Simulation summary

BEEF-vdW predicts that RuPrGe (P4/nmm) has a theoretical bandgap energy of 0.0 eV.
vdW-DF3-opt2 predicts that MoGeSi (P4/nmm) has a theoretical bandgap energy of 0.0 eV.
r2SCAN gives the (10-10) facet of Al₅Si (P-62m) (12.7 Å film) a theoretical bandgap energy of 0.0 eV.
When CrI3 (R-3) is measured, the optical gap is 1.51 eV (film, 2 layers, 10 K, transmission absorption spectroscopy). LDA gives a freestanding sheet of low-temperature chromium triiodide (1 layer) a theoretical bandgap energy of 1.1 eV.
PBEsol predicts that Hf2NiP (P21/m) has a theoretical bandgap energy of 0.0 eV.
r2SCAN gives a (110) surface slab of Co₅Ir₄ (about 11 Å thick ({100} on the underlying cubic axes), with Ni for the outermost Co) a theoretical bandgap energy of 0.0 eV.
vdW-DF2 gives the (100) surface of MnFe7 (I4/mmm) (5.9 Å film) a theoretical bandgap energy of 0.0 eV.
HSE06+D3(BJ) gives Ga₂Te₄S (C2/m) a theoretical bandgap energy of 0.8 eV.
In the lab, Ba (bcc, Im-3m) shows a band gap of 0 eV (a metal, no gap). optB88-vdW predicts that hcp barium (P6₃/mmc) has a theoretical bandgap energy of 0.0 eV.
HSE06 predicts that the (100) facet of AuSrP (I4₁md) (6.4 Å film) has a theoretical bandgap energy of 0.0 eV.
HSE06 gives the (010) surface of HgSn3SbAs (P21/m) (4.1 Å film) a theoretical bandgap energy of 0.0 eV.
r²SCAN+SOC predicts that AlGa₂Y₆ (P-62m) has a theoretical bandgap energy of 0.0 eV.
r2SCAN gives a (10-11) surface slab of SnFe₃Ge (about 8 Å thick (on the ordered crystal's own axes), with Ru for the outermost Fe) a theoretical bandgap energy of 0.0 eV.
MS-PBEl gives CdLiCsTe₂ (I-4m2) a theoretical bandgap energy of 1.8 eV.
PBEsol+DMFT gives the (10-10) facet of In₃FeSc₃Ge₂ (P-62m) (6.1 Å film) a theoretical bandgap energy of 0.0 eV.
PBEsol predicts that the (11-20) facet of rubidium hexafluorobismuthate (RbBiF₆) (R-3) (11.7 Å film) has a theoretical bandgap energy of 3.1 eV.